Calculated properties

Sc2Mn3Ru (C2/m)
functional: r2SCAN meta-GGA
cell volume per atom: 16.3 Å³/atom

C12H8MnN10 (P-1)
functional: r2SCAN+rVV10
cell volume per atom: 11.3 Å³/atom
experiment: volume 12.55 Å³/atom (293 K, diffraction)

orthorhombic AgAl₂Cl₅O (#61)
functional: r2SCAN meta-GGA
cell volume per atom: 25.3 Å³/atom
experiment: volume 24.83 Å³/atom (diffraction)

orthorhombic In₂Ir₂PdSnY₃ (#38)
functional: r2SCAN meta-GGA
cell volume per atom: 21.3 Å³/atom

tetragonal AsSi₂Zr₅ (#140)
functional: r2SCAN meta-GGA
cell volume per atom: 19.1 Å³/atom

orthorhombic silver bismuth selenide AgBiSe₃ (#63)
functional: r2SCAN+rVV10
cell volume per atom: 25.4 Å³/atom

monoclinic Ag₃F₂I (#12)
functional: r2SCAN meta-GGA
cell volume per atom: 21.4 Å³/atom

orthorhombic ordered CaTe₀.₇₅Se₀.₂₅ (#65)
functional: r2SCAN+rVV10
cell volume per atom: 30.4 Å³/atom

ScTi3Ru4 (Pmmm)
functional: r2SCAN meta-GGA
cell volume per atom: 14.8 Å³/atom

cubic radium calcium ruthenium oxide Ra₂CaRuO₆ (#225)
functional: r2SCAN meta-GGA
cell volume per atom: 15.0 Å³/atom

monoclinic yttrium iron silicide Y₃Fe₂Si₄ (#12)
functional: r2SCAN meta-GGA
cell volume per atom: 18.2 Å³/atom

Rb3Cd2MnCl9 (P-3m1)
functional: r2SCAN+U+rVV10
cell volume per atom: 26.9 Å³/atom

rhombohedral zinc arsenide Zn₆As₅ (#167)
functional: r2SCAN meta-GGA
cell volume per atom: 19.2 Å³/atom

cubic intermetallic ZrZn (#221)
functional: r2SCAN meta-GGA
cell volume per atom: 18.4 Å³/atom
experiment: volume 18.56 Å³/atom (diffraction)

hexagonal intermetallic Sc₅Zr (#189)
functional: r2SCAN meta-GGA
cell volume per atom: 24.5 Å³/atom

triclinic yttrium copper molybdenum oxide YCuMo₂O₈ (#1)
functional: r2SCAN meta-GGA
cell volume per atom: 12.7 Å³/atom
experiment: YCuMo2O8 (Pbca): volume 14.91 Å³/atom (diffraction)

monoclinic B₂F₁₀HY (#11)
functional: r2SCAN meta-GGA
cell volume per atom: 11.1 Å³/atom

K2S2O8 (P-1)
functional: r2SCAN meta-GGA
cell volume per atom: 15.1 Å³/atom
experiment: volume 14.60 Å³/atom (diffraction)

rhombohedral intermetallic MgPt₄ZnAl₂ (#166)
functional: r2SCAN meta-GGA
cell volume per atom: 14.5 Å³/atom

orthorhombic Cs₃PSe₄ (#62)
functional: r2SCAN+rVV10
cell volume per atom: 36.6 Å³/atom

Y2NiPtBi2 (Pm)
functional: r2SCAN meta-GGA
cell volume per atom: 23.8 Å³/atom

Rb2PaNp2Se6 (C2/m)
functional: r2SCAN+rVV10
cell volume per atom: 34.4 Å³/atom

monoclinic sodium lanthanum actinium selenide Na₃La₂AcSe₆ (#12)
functional: r2SCAN+rVV10
cell volume per atom: 28.7 Å³/atom

monoclinic calcium copper uranium sulfide Ca₂Cu₂US₅ (#12)
functional: r2SCAN meta-GGA
cell volume per atom: 20.6 Å³/atom

monoclinic lithium cobalt chromium oxide Li₃Co₃CrO₈ (#12)
functional: r2SCAN+U
cell volume per atom: 8.7 Å³/atom

orthorhombic intermetallic Mg₅Zr₃ (#65)
functional: r2SCAN meta-GGA
cell volume per atom: 22.5 Å³/atom

tetragonal GeNi₇Sb₂ (#139)
functional: r2SCAN meta-GGA
cell volume per atom: 13.7 Å³/atom

monoclinic intermetallic Sr₄Mg₃Pd₂ (#12)
functional: r2SCAN meta-GGA
cell volume per atom: 31.5 Å³/atom

SrCa2TeO6 (R-3)
functional: r2SCAN meta-GGA
cell volume per atom: 14.3 Å³/atom

tetragonal CuLiO₂Se₂U₂ (#115)
functional: r2SCAN meta-GGA
cell volume per atom: 17.3 Å³/atom

TiNi3 (P63/mmc)
functional: r2SCAN meta-GGA
cell volume per atom: 11.4 Å³/atom

monoclinic GeSi₂Sr₂ (#12)
functional: r2SCAN meta-GGA
cell volume per atom: 25.9 Å³/atom